First-principles data

We ran optB88-vdW on Zr₃NbMoWN₆ in Cm and found that its energy of formation is -1.17 eV/atom. We ran PET-MAD-S 1.6 (machine-learned potential) on NaCu₄Sb₂ in R3̄m and found that its energy of formation is -0.11 eV/atom. When YAlIn₂N₄ in Cmmm is calculated with PBE, the energy of formation is -0.44 eV/atom. When Zr₂CN in P4/nmm is calculated with SevenNet-0 (machine-learned potential), the energy of formation is -1.32 eV/atom. When Zn4SnSiO8 in F-43m is calculated with MACE-MPA-0+D3(BJ) (machine-learned potential), the energy of formation is -1.85 eV/atom. We ran PET-OMat-S+D3(BJ) (machine-learned potential) on Cs₂Ga₂Te₃S in P1 and found that its energy of formation is -0.80 eV/atom. When a two-dimensional (2D) nanosheet of 4H-SnS₂ (1-layer) is calculated with PBE+D3(BJ), the energy of formation is -0.45 eV/atom. We ran PBEsol on KZnBi in P4/nmm and found that its energy of formation is -0.22 eV/atom. When WMoAl10 in P312 is calculated with LDA (remark: doubtful: it includes the strain energy of another functional's geometry), the energy of formation is -0.21 eV/atom. In experiments on Al2O3 (phase not stated), the formation enthalpy is -1669.8 kJ/mol (298 K). When Al₂O₃ in R3̄ is calculated with PBEsol, the energy of formation is -3.03 eV/atom. In the lab, TiN (Fm-3m) shows a formation enthalpy of -338 kJ/mol, or -1.75 eV/atom (rock-salt (B1), 293 K). We ran SevenNet-l3i5 (machine-learned potential) on rock-salt TiN in Fm-3m and found that its energy of formation is -1.78 eV/atom. We ran r2SCAN on Sn3CSi8 in Cm (remark: doubtful: it includes the strain energy of another functional's geometry) and found that its energy of formation is 0.17 eV/atom. When ordered Cd₀.₅Zn₀.₅S in P3m1 is calculated with PBEsol, the energy of formation is -0.69 eV/atom. We ran PBE on Mg₂Zn₂H₅F₃ in Cm and found that its energy of formation is -1.08 eV/atom. When CsAgF₃ in I4/mcm is calculated with MS2 (remark: doubtful: it includes the strain energy of another functional's geometry), the energy of formation is -1.79 eV/atom. When NaLiNb₂O₆ in R3 is calculated with r2SCAN, the energy of formation is -2.75 eV/atom. We ran MACE-MPA-0 (machine-learned potential) on ordered Sr₀.₂₅Ca₀.₇₅Mg₂ in P3m1 and found that its energy of formation is -0.11 eV/atom. When olivine-type MgAl₂S₄ is calculated with MACE-MPA-0 (machine-learned potential), the energy of formation is -1.20 eV/atom. When Ge2N2O in Cmc21 is calculated with LDA (remark: doubtful: it includes the strain energy of another functional's geometry), the energy of formation is -0.82 eV/atom. When ordered Bi₂S₁.₅Te₁.₅ in C2/m is calculated with PET-OMAD-S (machine-learned potential) (remark: doubtful: it includes the strain energy of another functional's geometry), the energy of formation is -0.27 eV/atom. When a two-dimensional (2D) nanosheet of TiSnS₄ in P2/m (1-layer) is calculated with vdW-DF-cx, the energy of formation is -0.92 eV/atom. We ran PBEsol on CaZn₂Sb₂ in P3̄m1 and found that its energy of formation is -0.44 eV/atom. We ran LDA on Li₂N₂S₅O in C2 and found that its energy of formation is -0.33 eV/atom. When Zn₈SeS₆O in F4̄3m is calculated with MACE-MPA-0 (machine-learned potential), the energy of formation is -0.84 eV/atom. We ran PBE on ordered Cs₀.₅Li₀.₅Cl in P4/nmm and found that its energy of formation is -1.94 eV/atom. When SiGeS₄O₁₂ in P1̄ is calculated with PBE, the energy of formation is -1.38 eV/atom. We ran PBEsol on Na₂Sb₂Te₃Se in Pm and found that its energy of formation is -0.48 eV/atom. We ran PET-MAD-S 1.6 (machine-learned potential) on YSc₂AlN₄ in R3m and found that its energy of formation is -1.86 eV/atom. In the lab, GaN (P63mc) shows a formation enthalpy of -100 kJ/mol. When wurtzite GaN in P63mc is calculated with SevenNet-l3i5 (machine-learned potential), the energy of formation is -0.51 eV/atom. When AlIn₂As₃ in Cmc2₁ is calculated with PBEsol, the energy of formation is -0.27 eV/atom. We ran rev-vdW-DF2 on a sheet of GeSb2SeTe3 in R3m (1 layer) and found that its energy of formation is -0.09 eV/atom. We ran PBEsol on CoNiAl2 in P4/mmm (remark: doubtful: it includes the strain energy of another functional's geometry) and found that its energy of formation is -0.62 eV/atom.